Computed values

orthorhombic Hf2TaPtSi4 (Pmm2)
functional: DFT-PBEsol
volume: 15.9 Å³/atom

orthorhombic Mo2WPt6Cu3 (Cmmm)
functional: DFT-PBEsol
volume: 14.1 Å³/atom

VPd5 (Cmmm), -1.6% biaxial strain in the (100) plane
functional: SOGGA
volume: 13.9 Å³/atom

orthorhombic Hf2TaPdSi4 (Pmm2)
functional: DFT-PBEsol
volume: 15.8 Å³/atom

Co7Cu (Fm-3m)
functional: DFT-PBEsol
volume: 10.5 Å³/atom

KNbO3 (Pm-3m)
functional: DFT-HSE06
volume: 12.6 Å³/atom
measured: KNbO3 (P4mm): volume 12.98 Å³/atom (diffraction)

tetragonal Tl2HCl (P4/mmm)
functional: PET-OMAD-S (machine-learned potential)
volume: 27.3 Å³/atom

rhombohedral TaZr3SnO10 (R3m)
functional: MACE-MPA-0 (machine-learned potential)
volume: 11.5 Å³/atom

monoclinic MgGeO3 (magnesium metagermanate) (P21/m)
functional: HSE06+D3
volume: 12.1 Å³/atom
measured: MgGeO3 (C2/c): volume 10.88 Å³/atom (293 K, diffraction)

orthorhombic Mg4LaZn (Pmma)
functional: PET-OMAD-S (machine-learned potential)
volume: 23.7 Å³/atom

tetragonal PbSrTi2O6 (P4/mmm)
functional: DFT-PBEsol
volume: 11.9 Å³/atom

trigonal CaSn2S3 (P-3m1)
functional: WC
volume: 24.0 Å³/atom

orthorhombic C4H6N2Te2Ge (Pmmn)
functional: r2SCAN+D3(BJ)
volume: 16.4 Å³/atom

tetragonal Pd6Si (P4/mmm), external pressure of 2 GPa
functional: DFT-r2SCAN
volume: 14.9 Å³/atom

orthorhombic Ti5Si (Cmmm), external pressure of 5 GPa
functional: DFT-PBEsol
remark: doubtful: it relaxed to a cell whose proportions differ from the given one's by over 8%
volume: 15.0 Å³/atom

CsRbAu6Se4 (Cm)
functional: SevenNet-l3i5 (machine-learned potential)
volume: 26.7 Å³/atom